According to GGA-PBE, ordered Co$_2$Hf$_{0.5}$Zr$_{0.5}$Si$_2$ (space group C2/m) (uniaxial strain ε = +2% along [100]) has an electronic DOS in a window of about ±0.2 eV centered on the Fermi energy of 0.496 states/eV per atom, an energy difference ΔE with respect to the unstrained lattice of 4.275 meV per atom and a tension-positive uniaxial stress of 5.219 GPa. At the GGA-PBEsol level, ZrTaC2 (space group Pmm2) (-1.5% biaxial strain in the (001) plane) shows an electronic DOS in a window of about ±0.4 eV centered on the Fermi energy of 0.272 states/eV per atom and an average of the two in-plane principal stresses (tension taken as positive) of -9.759 GPa. At the r²SCAN level, Sr2FeO3F (space group P4/nmm) (+1% biaxial strain in the (001) plane, other dimensions held) shows a magnetization M of 0.69 μB per atom. According to MACE-MPA-0+D3(BJ) (machine-learned potential), a sheet of Sc2Se2Te (+1.2% biaxial strain in its plane) (remark: without LO-TO splitting) has a highest Γ-point phonon frequency of 276 cm⁻¹. According to HSE, ordered In$_{0.5}$Ga$_{0.5}$Te (space group I222) ((010) biaxial strain, ε = +1%) has a calculated bandgap energy of 0.00 eV. At the GGA-PBEsol level, ThInTe (space group P4/nmm) shows an electronic DOS in a window of about ±0.2 eV centered on the Fermi energy of 0.545 states/eV per atom, a Voigt–Reuss–Hill shear modulus of 35.75 GPa, a modulus of elasticity (Hill average) of 92.52 GPa, an elastic constant C$_{11}$ of 116.4 GPa, an elastic constant C$_{12}$ of 80.80 GPa and an elastic constant C$_{13}$ of 51.26 GPa. According to HSE, CuNaI$_2$ (space group R-3m) has a calculated minimum direct band gap of 3.117 eV. At the MACE-MPA-0 (machine-learned potential) level, Nb3HfO8 (space group Imm2) shows a bulk elastic modulus of 213 GPa. At the GGA-PBEsol level, AlTa (space group P4/mmm) shows an avg. Fermi velocity v$_F$ of 5.453 10⁵ m/s, an elastic constant C$_{11}$ of 367.8 GPa, an elastic constant C$_{12}$ of 36.95 GPa, an elastic constant C$_{13}$ of 115.7 GPa, an elastic constant C$_{33}$ of 236.8 GPa and an elastic constant C$_{44}$ of 114.6 GPa. According to LDA, Li2BiF5 (space group I4/m) has a formation energy of -2.81 eV atom⁻¹. At the RPBE level, RhW (space group P4/mmm) shows a lowest zone-center optical phonon frequency (negative if imaginary) of 135.2 cm⁻¹. At the SevenNet-l3i5 (machine-learned potential) level, InGaAl2O6 (space group R3) shows a formation energy of -2.30 eV atom⁻¹. At the rSCAN level, Ga$_2$CdPdCa (space group P4/nmm) shows a calculated bandgap energy of 0.00 eV. At the PBE+D3(BJ) level, ordered ZnS$_{0.1}$Se$_{0.8}$Te$_{0.1}$ (space group Cm) ((001) biaxial strain, ε = -3%) shows an electron band mass of 0.11 m_e. According to WC, VC (space group P-6m2) (+1% biaxial strain in the (0001) plane) (remark: without LO-TO splitting) has a highest Γ-point phonon frequency of 508 cm⁻¹. According to MACE-MPA-0 (machine-learned potential), RuCo2Pd2Si10 (space group I4mm) (at 12 GPa) has a cell volume per atom of 13.8 Å3/atom. According to GGA-PBEsol, SnZrSrPbO$_6$ (space group P4/mmm) has a formation energy of -2.42 eV atom⁻¹. According to PET-OMat-S (machine-learned potential), CoPtB$_2$ (space group I-4m2) (remark: without LO-TO splitting) has a highest Γ-point phonon frequency of 627 cm⁻¹. According to vdW-DF-cx, MnFeCo2Ni4 (space group Pmm2) has an electronic DOS in a window of about ±0.2 eV centered on the Fermi energy of 1.022 states/eV per atom, an electron spin polarization in an energy window around E$_F$ of -5.95 % and a largest local spin magnetic moment μ$_{spin}$ of 2.968 μB. At the revPBE level, ordered Ta$_{0.5}$Nb$_{0.5}$C (space group P-6m2) shows a cell volume per atom of 13.4 Å3/atom. Measurements on KCl (Fm-3m) find a highest zone-centre phonon of 145.4 cm⁻¹. At the GGA-PBEsol level, rock-salt potassium chloride (remark: without LO-TO splitting) shows a highest Γ-point phonon frequency of 139 cm⁻¹. According to PET-OMAD-S (machine-learned potential), MoTaSe$_4$ (space group P2/m) (remark: doubtful: it includes the strain energy of another functional's geometry) has a formation energy of -0.65 eV atom⁻¹. As measured, unstrained Pt2Si (I4/mmm) has a volume of 15.49 Å³/atom (diffraction). According to PET-OMAD-S (machine-learned potential), Pt2Si (space group I4/mmm) (+1% biaxial strain in the (001) plane) has a cell volume per atom of 15.3 Å3/atom. At the GGA-PBEsol level, ordered Mg$_{0.5}$Hg$_{0.5}$Te (space group P4/mmm) shows a cell volume per atom of 26.7 Å3/atom. At the LDA level, ordered Hf$_{0.5}$Zr$_{0.5}$Se$_2$ (space group P-3m1) ((0001) biaxial strain, ε = +2%) shows a cell volume per atom of 24.2 Å3/atom. At the GGA-PBEsol level, CoMnAs (space group P4/nmm) ((001) biaxial strain, ε = +1%) shows an a of 3.619 Å, a c lattice constant of 5.865 Å, a density ρ of 8.162 g/cc, a mean NN distance of 2.370 Å, a shortest Co–neighbor distance in the first coordination shell of 2.347 Å and a longest Co bond length in the first coordination shell of 2.664 Å. At the r²SCAN level, zinc tin nitride (space group P3m1) (at the lattice parameters of MnSnN$_2$) shows an electronic DOS in a window of about ±0.2 eV centered on the Fermi energy of 0.091 states/eV per atom. According to HSE, a nanosheet of ZnH$_2$O$_2$ has a calculated minimum direct band gap of 3.865 eV. At the PBE+D3(BJ) level, Al$_2$GaPAs$_2$ (space group I-4m2) shows a formation energy of -0.42 eV atom⁻¹. According to GGA-PBEsol, SnGe (space group Imm2) (-2% uniaxial strain along [010]) has an electronic DOS in a window of about ±0.2 eV centered on the Fermi energy of 0.089 states/eV per atom, an energy difference ΔE with respect to the unstrained lattice of 2.917 meV per atom and a tension-positive uniaxial stress of -1.602 GPa. According to GGA-PBEsol, Cr$_2$Mo$_2$CN$_3$ (space group P-6m2) (P-6m2 atomic arrangement with 15% mixed pairs) has a calculated bandgap energy of 0.00 eV. According to r²SCAN, ordered Cd$_{0.25}$Zn$_{0.75}$Se$_{0.5}$Te$_{0.5}$ (space group Pm) (at p = 1 GPa) has a longest Zn bond length in the first coordination shell of 2.642 Å and a relative change in volume ΔV/V$_0$ of -1.804 %.